Simulation summary

| compound | symmetry | system | experiment | functional | remark | result |
|---|---|---|---|---|---|---|
| Ga2TeS | Cm, monoclinic | Hg dopant on a Ga site (site 1 of 6), substitution level 1/18 | - | HSE06+D3(BJ) | - | computed widest gap near the Fermi level 1.369 eV; computed gap between filled and empty levels 0.000 eV |
| CdAl4SbAs2PSe | Pm | - | - | DFT-HSE06 | - | energy of mixing from CdAl4SbAs3Se and CdAl4SbP3Se in the Pm structure -0.211 meV/atom |
| magnesium scandium hafnium nitride (MgSc6HfN8) | C2/m, monoclinic | neutral N vacancy (next to 2 Hf and 4 Sc), pure-element reservoirs, 48-atom supercell | - | optB88-vdW | doubtful: it includes the strain energy of another functional's geometry | defect formation energy 4.19 eV |
| Sr4HgSn2 | R-3m | - | - | DFT-r2SCAN | - | lattice constant a 5.682 Å; lattice constant c 27.80 Å |
| La8PtAu2 intermetallic | - | slab model of the (110) surface, ~10 Å thick, indexed on the ordered crystal's axes | - | HISS | - | density of states within about 0.2 eV of the Fermi level 0.962 states/eV per atom |
| cadmium gallium bismuth sulfide (CdGa4Bi4S) | Cm, monoclinic | neutral Bi vacancy (site 4 of 4), pure-element reservoirs, 30-atom supercell | - | DFT-PBEsol | doubtful | defect formation energy 2.01 eV |
| aluminium arsenide | - | neutral antisite Al on the As sublattice, 32-atom supercell | - | DFT-r2SCAN | - | net spin moment of the cell 2 μB; largest spin moment on one atom 0.171 μB |
| cadmium lead sulfide (CdPbS2) | P4/mmm, tetragonal | - | - | rev-vdW-DF2 | - | volume 23.5 Å³ per atom |
| C14 Laves phase ScTc2 | P63/mmc, hexagonal | (10-10) slab, film 13.5 angstroms in thickness | - | DFT (LDA) | - | work function 3.44 eV |
| WC-type niobium mononitride | P-6m2, hexagonal | Fe dopant on a Nb site, substitution level 1/18 | - | DFT-PBEsol | - | density of states within about 0.4 eV of the Fermi level 0.181 states/eV per atom; spin polarisation near the Fermi level 7.04 %; net spin moment of the cell 2.704 μB; largest spin moment on one atom 2.545 μB |
| Ta16Cu2Au2Al3Ga | I422 | - | - | DFT-r2SCAN | - | density of states within about 0.4 eV of the Fermi level 0.615 states/eV per atom; energy of mixing from Ta8CuAuGa2 and Ta8CuAuAl2 in the P422 structure -5.100 meV/atom |
| Ba2MgAsSb | Cmc21, orthorhombic | (100) slab, film 9.5 angstroms in thickness | - | DFT-HSE06 | - | ionization potential 3.80 eV |
| low quartz (silicon dioxide) | - | - | optical gap = 9.65 eV (low-loss EELS onset) | LC-ωPBE | - | computed widest gap near the Fermi level 13.50 eV; computed gap between filled and empty levels 13.50 eV |
| Fe2Pt | Fd-3m | Ir substituting for Pt, 1 in 8 | - | rMS-RPBEl | - | density of states within about 0.4 eV of the Fermi level 0.644 states/eV per atom; spin polarisation near the Fermi level -16.40 %; largest spin moment on one atom 2.760 μB |
| Ni5Ge | Cmmm | (010) surface, 10.4 Å film | - | DFT-HSE06 | - | computed band gap 0.00 eV |
| baddeleyite (zirconium oxide) | - | Au dopant on a Zr site, substitution level 1/8 | undoped ZrO2 (P21/c): band gap = 5.5 eV | DFT-r2SCAN | doubtful | computed widest gap near the Fermi level 1.901 eV |
| Nb6PtAl | Pm-3 | - | - | DFT-PBEsol | - | density of states within about 0.4 eV of the Fermi level 1.150 states/eV per atom |
| tin silicide (SnSi15) | P3m1, trigonal | neutral Si vacancy (site 8 of 15), 64-atom supercell | - | DFT-r2SCAN | doubtful: the cells may differ in a second way, such as a distortion that only some of them made, so their differences needn't come from the stated change | mean outward shift of the defect site's first shell of neighbours 0.061 Å; largest shift of a host atom 0.285 Å |
| V4C3 | Cmmm | - | - | DFT-r2SCAN | - | density of states within about 0.4 eV of the Fermi level 0.573 states/eV per atom |
| Ba3ScAlBi4 | Cm | - | - | SevenNet-l3i5 (machine-learned potential) | - | shear modulus (Hill average) 8.87 GPa; Young's modulus (Hill average) 24.08 GPa; highest zone-centre vibration of the computed cell 194.3 cm⁻¹; energy of mixing from Ba3Sc2Bi4 and Ba3Al2Bi4 in the C2/m structure -16.43 meV/atom; Poisson's ratio (Hill average) 0.358; longitudinal speed of sound in a polycrystal 2.490 km/s |
| Ti2Ga intermetallic | I4/mmm, tetragonal | W dopant on a Ti site, substitution level 1/18 | - | MACE-MPA-0 (machine-learned potential) | - | substitution energy 0.61 eV |
| barium scandium gold telluride (BaScAuTe3) | Cmcm, orthorhombic | (110) slab, film 8.3 angstroms in thickness | - | DFT-r2SCAN | - | electron affinity 3.26 eV |
| Ni3GeSi2 | P21/m, monoclinic | neutral Ge vacancy, 24-atom supercell | - | DFT-r2SCAN | - | density of states within about 0.4 eV of the Fermi level 0.259 states/eV per atom |
| tantalum niobium indium selenide (Ta2NbIn2Se6) | R32, rhombohedral | - | - | DFT-PBEsol | - | volume 22.9 Å³ per atom |
| In2GeSiO7 | Cm, monoclinic | Sc dopant on an In site, substitution level 1/6 | - | DFT-r2SCAN | - | substitution energy -5.11 eV |
| PdAu2Sn3 intermetallic | R-3c, rhombohedral | Ag dopant on a Pd site, substitution level 1/4 | - | r2SCAN+rVV10 | - | density of states within about 0.4 eV of the Fermi level 0.334 states/eV per atom |
| Sc3IrGa2Al3 intermetallic | P-62m, hexagonal | (10-10) slab, film 5.7 angstroms in thickness | - | DFT-HSE06 | - | density of states within about 0.2 eV of the Fermi level 0.885 states/eV per atom |
| CuInSn intermetallic | F-43m, cubic | (110) slab, film 8.9 angstroms in thickness | - | GAM | - | computed band gap 0.00 eV |
| Sc3Rh2PdGa3 intermetallic | P-62m, hexagonal | - | - | r2SCAN+SOC | doubtful: it includes the strain energy of another functional's geometry | energy of formation -0.91 eV per atom |
| europium zinc antimonide (EuZn2Sb2) | P-3m1, trigonal | Cu dopant on a Zn site, at a (0001) biaxial strain of -2% (ordered structure's axes), site fraction 1/12 | - | DFT-HSE06 | - | density of states within about 0.4 eV of the Fermi level 0.144 states/eV per atom; spin polarisation near the Fermi level 35.37 %; net spin moment of the cell 41.48 μB; largest spin moment on one atom 6.909 μB |
| TaRh2 intermetallic | Cmcm, orthorhombic | (001) slab, film 5.8 angstroms in thickness | - | HISS | - | density of states within about 0.2 eV of the Fermi level 0.520 states/eV per atom |
| Pb2SeTe | Pmm2, orthorhombic | Bi dopant on a Se site, substitution level 1/8 | - | r2SCAN-L | doubtful: it includes the strain energy of another functional's geometry | substitution energy 1.99 eV |